Within r2SCAN meta-GGA, Ta3Ti2C5 (C2/m) (-1.5% uniaxial strain along [010]) is found to have an a-axis length of 9.894 angstrom, a b-axis lattice constant of 4.357 angstrom, a c of 6.996 angstrom, a ρ of 10.87 g/cm³, a mean NN distance of 2.179 angstrom and a shortest Ta–X distance (X in the first shell) of 2.178 angstrom.
Li4PH (I41/a) was studied in r2SCAN+D4, where its calculated band gap equals 1.57 eV.
tetragonal ZrTi3O8 (P-4m2, No. 115) ((001)-plane biaxial strain: +2.4%, cell clamped out of plane) was studied in r2SCAN meta-GGA, where its calculated lowest direct bandgap equals 2.412 eV.
ZrMoN2 (P-3m1) (+2% biaxial strain in the (11-20) plane) was studied in DFT (PBE), where its average volume per atom equals 11.4 Å³/atom.
Within GFN1-xTB (tight binding), orthorhombic WMo3S8 (Imm2, No. 44) (ε_biax = +1% in the (010) plane) (remark: doubtful: it relaxed to a cell whose proportions differ from the given one's by over 8%) is found to have a calculated band gap of 0.86 eV.
Within DFT (PBE), GaAlAsSb (R3m) is found to have a ρ of 4.557 g/cm³, a mean NN distance of 2.543 angstrom, an a-axis length of 4.224 angstrom, a c of 20.76 angstrom and an average nearest-neighbor distance at the 4-coordinate As site of 2.537 angstrom.
cubic titanium disilicide (Fm-3m, No. 225) was studied in DFT (PBEsol), where its DOS near E_F (about ±0.2 eV) equals 1.078 states/eV per atom and its mean Fermi speed equals 3.508 10⁵ m/s.
Within rVV10, trigonal SnTiS2Se2 (P3m1, No. 156) (ε_biax = +0.5% in the (0001) plane) is found to have an a-axis length of 3.705 angstrom, a c of 11.86 angstrom, a ρ of 4.578 g/cm³, a mean NN distance of 2.592 angstrom, a shortest Ti–X distance (X in the first shell) of 2.476 angstrom and a distance from titanium to the furthest atom in its first coordination sphere of 2.646 angstrom.
Within SevenNet-0 (machine-learned potential), Cs2LiBiBr6 (P4/mmm) is found to have a softest optical mode frequency at q = 0 (negative if unstable) of -97.53 1/cm.
Within PET-MAD-S 1.6 (machine-learned potential), Ta2NbRu3 (P4/mmm) (+2.25% shear strain between [100] and [001]) is found to have an elastic strain energy of 1.062 meV atom⁻¹ and a tangential stress of 0.964 GPa.
Within PW91, a 2D sheet of yttrium chloride (with the lattice vectors of InCl3) is found to have a valence band maximum below the vacuum level of 8.34 eV.
CsCl-type ruthenium monosilicide (Pm-3m, No. 221) was studied in DFT (PBEsol) (remark: without LO-TO splitting), where its top zone-centre optical mode equals 241 1/cm.
Within GW (G₀W₀@PBE), cubic GeC7 (P-43m, No. 215) is found to have a calculated band gap of 3.49 eV.
In6As5N (P31m) (-2.4% biaxial strain in the (0001) plane) was studied in DFT-LDA, where its elastic strain energy equals 12.79 meV atom⁻¹ and its avg. in-plane stress (+ = tension) equals -3.542 GPa.
Within PW91, rhombohedral Ga3AlP3As (R3m, No. 160) (ε_biax = -4.5% in the (11-20) plane) is found to have a calculated band gap of 0.51 eV.
Within DFT (PBE), cubic AuZnAl (F-43m, No. 216) is found to have a ρ of 8.559 g/cm³, a mean NN distance of 2.632 angstrom, an a-axis length of 6.078 angstrom and an average nearest-neighbor distance at the 4-coordinate Zn site of 2.632 angstrom.
tetragonal Y2ScGaN4 (P4mm, No. 99) was studied in r2SCAN meta-GGA, where its softest optical mode frequency at q = 0 (negative if unstable) equals -229.9 1/cm.
Within DFT (PBEsol), Ga4Sb3P (P-43m) is found to have a bulk modulus B of 58 GPa.
rock-salt SrTe (Fm-3m) (+3% biaxial strain in the (001) plane) was studied in GW (G₀W₀@PBE), where its calculated band gap equals 2.95 eV. When unstrained SrTe (Fm-3m) is measured, the smallest direct gap is 3.6 eV (optical spectroscopy).
tetragonal arsenic pentafluoride (I4/m, No. 87) ((001)-plane biaxial strain: +1%, cell clamped out of plane) was studied in HSE06@PBE, where its calculated band gap equals 5.79 eV.
Sr2ScTaO6 (Amm2) was studied in DFT (PBEsol) (remark: doubtful), where its direction-averaged hole mass m_h (harmonic mean) equals 1.436 m_e.
SiO2 (P6422) (-1.2% biaxial strain in the (11-20) plane) was studied in SevenNet-l3i5+D3(BJ) (machine-learned potential), where its average volume per atom equals 13.7 Å³/atom. As measured, unstrained SiO2 (P6222) has a volume of 13.23 Å³/atom (diffraction).
Within GFN1-xTB (tight binding), trigonal SiGe11 (P3m1, No. 156) is found to have an average volume per atom of 24.1 Å³/atom.
LuTaO4 (P21) was studied in HSE06 hybrid DFT, where its calculated band gap equals 4.85 eV.
hexagonal ReFeAs (P-62m, No. 189) (at 10 GPa) was studied in DFT (PBE), where its DOS near E_F (about ±0.2 eV) equals 0.679 states/eV per atom, its spin polarization near the Fermi level equals 25.30 % and its largest atomic spin magnetic moment equals 0.320 μB.
orthorhombic YGa3N4 (Cmmm, No. 65) (with the lattice vectors of YAl3N4) was studied in r2SCAN meta-GGA, where its calculated band gap equals 0.17 eV.
Within DFT (PBE), monoclinic Cs6Cr2O5 (Cm, No. 8) (+1% [100] uniaxial strain) is found to have a largest atomic spin magnetic moment of 1.951 μB, an elastic strain energy of 0.088 meV atom⁻¹ and a uniaxial stress (tension positive) of 0.184 GPa.
Within PBE0, monoclinic GeSi3O8 (P2/m, No. 10) is found to have a calculated band gap of 6.17 eV.
Within DFT (PBE), orthorhombic Rb2Sn2Cl3I3 (Pmmm, No. 47) is found to have an average volume per atom of 42.2 Å³/atom.
Within HSE06@PBE, monoclinic WMoS2Se2 (Pm, No. 6) (ε_biax = -3% in the (001) plane) is found to have a calculated band gap of 1.46 eV. As measured, WMoS2Se2 (alloy, P63/mmc) has an optical gap of 1.74 eV (nanostructure, UV-Vis absorbance).
Within DFT (PBEsol), MgZn4O5 (R3m) (-0.5% biaxial strain in the (0001) plane) is found to have a (0001) out-of-plane strain of 0.416 %.
rutile cobalt(II) fluoride was studied in DFT (PBE), where its average volume per atom equals 12.0 Å³/atom. When it is measured, the volume is 11.68 Å³/atom (diffraction).